Calculated properties

According to r²SCAN+rVV10, Ca<sub>4</sub>MnS<sub>5</sub> [I-4] has a ρ of 2.18 g/cm³, an energy above the lowest-energy combination of other phases of 307 meV atom⁻¹ and an atomisation energy per atom of 4.67 eV atom⁻¹. According to r2SCAN, ScZr<sub>2</sub>N<sub>3</sub> [P-3m1] has a phonon-limited electrical resistivity at 300 K in the lowest-resistivity direction of 15.54 μΩ-cm. When Cu2ZnSiTe4 (I-42m) is measured, the band gap is 1.47 eV (stannite, 300 K, direct), the band gap is 1.47 eV (tetragonal) and the density is 5.77 g/cm³ (stannite, 300 K, X-ray). According to r²SCANh, stannite-type Cu<sub>2</sub>ZnSiTe<sub>4</sub> has a computed smallest valence-to-conduction band separation at the same k-point of 1.15 eV, a bandgap calculated with spin–orbit coupling (SOC) of 0.87 eV, a ρ of 5.72 g/cm³ and an energy above the lowest-energy combination of other phases of -1 meV atom⁻¹. At the r²SCAN+U with the gap of HSE06, with independent particles level, double perovskite Ba<sub>2</sub>NiMoO<sub>6</sub> shows an optical constant k of the film at 193 nm of 0.35 and a film refractive index at 193 nm of 1.36. At the r²SCAN+rVV10 level, Fe5B2 [Cmmm] shows an E<sub>f</sub> of -0.20 eV atom⁻¹. At the r2SCAN level, Mn<sub>5</sub>Ge<sub>3</sub>(0001) [P6<sub>3</sub>/mcm] shows a surface energy per unit area of 1.11 J/m^2. According to r²SCAN, at 300 K with vibrations, Mn<sub>8</sub>Sn<sub>5</sub> [Pnma] has an equilibrium volume at 300 K (r2SCAN + phonons) of 18.78 Å^3/atom. According to r2SCAN, MgInGaO<sub>4</sub> [P4<sub>1</sub>22] has a computed electronic band gap of 2.84 eV. According to r2SCAN, Gd<sub>2</sub>Si<sub>2</sub>O<sub>7</sub> [Pnma] has a lowest optical phonon frequency of 65 cm-1. According to r2SCAN, CuBeGaSe<sub>3</sub> [I-42d] has a magnetic moment of 0.00 μB/atom. Experimentally, CaSi2O5 (C2/c) has a volume of 10.00 Å³/atom (diffraction). At the HSE06 level, CaSi<sub>2</sub>O<sub>5</sub> [Pbam] shows an atomic volume of 9.5 Å^3/atom. According to r2SCAN, Th<sub>2</sub>In(2 0 1) [I4/mcm] has a work function φ of 3.37 eV. According to r²SCAN+rVV10, 1T-SiTe<sub>2</sub>(01-13) [P-3m1] has a surface energy per unit area of 0.18 J/m^2. At the an optimally tuned hybrid (PBE-based) level, ZrGe2O6 [P-31m] shows a tuned SR EXX fraction of 26.1 % and a spread of the WF selected for tuning of 0.92 Å². According to r2SCAN, Y<sub>4</sub>Ni<sub>3</sub>Ir [Pmm2] has a magnetic moment of 0.00 μB/atom. At the r2SCAN level, TiCuIn [P6<sub>3</sub>/mmc] shows a magnetic moment of 0.00 μB/atom.